SrV4O9 (P4/n): calculated and measured properties

Volume
- calculated, r²SCANh: 13.2 Å³/atom
- calculated, DFT (r2SCAN): 13.26 Å³/atom
- calculated, r²SCAN+rVV10: 12.68 Å³/atom
- calculated, r²SCAN+U: 13.28 Å³/atom
- calculated, hybrid DFT (HSE06): 13.59 Å³/atom
- experiment: 13.19 Å³/atom (diffraction)